Simulation summary

HSE06 run on KBH4 (space group P42/nmc), (001) surface, 13.0 Å film finished: theoretical smallest direct gap = 6.928 eV
DD-RSH-CAM run on Cs6TaNbPo8 (space group P-43m) finished: theoretical band gap = 2.3 eV
GAM run on LaYCd6 (space group P4/mmm) finished: formation energy = -0.2 eV/atom
GGA-PBEsol run on Mg2RhNiSb2(010) surface (space group Ibam), slab thickness = 6.2 Å finished: work function = 3.9 eV
r²SCAN run on CaCo2B2N (space group I4/mmm), substitutional Se impurity at the N site, 1/5 substitution (remark: doubtful: the run may have ended in a false, metastable or unconverged electronic or spin state) finished: density of states within about 0.4 eV of the Fermi level = 0.468 states/eV per atom, spin polarisation near the Fermi level = -49.99 %, net spin moment of the cell = 2.648 μB, largest spin moment on one atom = 0.785 μB
r²SCAN+D3(BJ)-ATM run on Pt2PTe3 (space group P-3m1) finished: density of states within about 0.4 eV of the Fermi level = 0.298 states/eV per atom
r²SCAN+SOC run on TaTi3V6W2 (space group R3m) (remark: doubtful: it includes the strain energy of another functional's geometry) finished: formation energy = 0.0 eV/atom
HISS run on MgCoZn12 (space group C2/m) finished: theoretical band gap = 0.0 eV
r²SCAN run on Zr4TiNbN6 (space group P3m1) finished: lattice constant a = 3.183 Å, lattice constant c = 15.59 Å
GGA-PBEsol run on La3Rh2In3 (space group P-1), neutral Rh vacancy, 32-atom host supercell finished: density of states within about 0.4 eV of the Fermi level = 0.645 states/eV per atom
MS-PBEl run on SrMg2Sn2(100) surface (space group P4/nmm), slab thickness = 9.5 Å finished: theoretical band gap = 0.0 eV
r²SCAN run on Cs2Li2HfSe4 (space group C222), substitutional Rb impurity at the Cs site, 1/8 substitution finished: substitution energy = 0.2 eV
HSE06 run on MgIr4(110) surface (space group I4/m), slab thickness = 8.6 Å (remark: doubtful: it includes the strain energy of another functional's geometry) finished: surface energy = 3.3 J/m2
r²SCAN run on HfTi2N3 (space group P-1) finished: density of states within about 0.4 eV of the Fermi level = 0.406 states/eV per atom
r²SCAN run on FeRuAl6 (space group Pmn21) finished: volume = 16 Å³/atom
vdW-DF3-opt1 run on TiNb7Al4C4 (space group P3m1), substitutional Ge impurity at the C site (site 2 of 4), 25% Ge substitution finished: density of states within about 0.4 eV of the Fermi level = 0.484 states/eV per atom
BEEF-vdW run on ordered Cd0.5Zn0.5S(010) surface (space group Cm), slab thickness = 9.8 Å (remark: doubtful: it includes the strain energy of another functional's geometry) finished: surface energy = 0.4 J/m2
GGA-PBEsol run on ScZrS (space group P4/nmm), neutral Sc-on-S antisite, 24-atom cell finished: density of states within about 0.4 eV of the Fermi level = 0.836 states/eV per atom
BEEF-vdW run on La4In3(10-10) surface (space group R-3), slab thickness = 8.4 Å finished: density of states within about 0.2 eV of the Fermi level = 1.113 states/eV per atom
PET-MAD-S 1.6 (machine-learned potential) run on Ca2Cu3Ge (space group P63/mmc), Si substituting for Ge, 1 in 6 finished: substitution energy = 0.0 eV
OFR2 run on NbIr (space group P4/mmm) finished: density of states within about 0.4 eV of the Fermi level = 0.831 states/eV per atom
HSE06 run on GdNi4Si (space group Cmmm) finished: theoretical band gap = 0.0 eV
r²SCAN+D3(BJ)-ATM run on BaThP2O8 (space group C2/c), substitutional Sn impurity at the P site, 1/8 substitution finished: net spin moment of the cell = 1 μB, largest spin moment on one atom = 0.702 μB
r²SCAN run on TaRuCo2 (space group I4/mmm), (100) surface, 7.4 Å film finished: surface energy = 3.1 J/m2
optB88-vdW run on Ru4FeAl3 (space group P4/mmm), Co substituting for Fe, 1 in 4 (remark: doubtful: it includes the strain energy of another functional's geometry) finished: substitution energy = 0.6 eV
N12 run on Rh2CoSn (space group I4/mmm) finished: net magnetic moment = 0.5 μB/atom; vs experimental value: saturation moment per atom 0.61 μB
r²SCAN run on Sb4Se3Te3 (space group Immm), (100) surface, 8.5 Å film finished: mean distance to the nearest neighbour = 2.788 Å, distance between the film's outermost nuclei = 7.250 Å, shortest distance between two atoms = 2.615 Å
GGA-PBEsol run on La2NiS (space group Cmcm), neutral La vacancy (7-fold site), 32-atom host supercell (remark: doubtful: it relaxed to a cell whose proportions differ from the given one's by over 8%) finished: density of states within about 0.4 eV of the Fermi level = 0.707 states/eV per atom
MACE-MPA-0 (machine-learned potential) run on MnNiSTe (space group R3m) (remark: doubtful: it includes the strain energy of another functional's geometry) finished: formation energy = -0.4 eV/atom
MEAM (force field) run on Ti2Ni (space group Cmcm) finished: volume = 15 Å³/atom; vs experimental value: Ti2Ni (Fd-3m): volume 14.94 Å³/atom (diffraction)
AM05 run on Sc2S3 (space group R-3), neutral native Sc interstitial, 30-atom supercell, S-rich conditions (remark: doubtful: it includes the strain energy of another functional's geometry) finished: formation energy = 2.6 eV
r²SCAN+D3(BJ) run on TaMo3Se6Te2 (space group P-6m2), W substituting for Mo (site 1 of 2), 1 in 12 (remark: doubtful: the cells may differ in a second way, such as a distortion that only some of them made, so their differences needn't come from the stated change) finished: lattice constant c = 26.93 Å, change in volume per atom = 0.398 %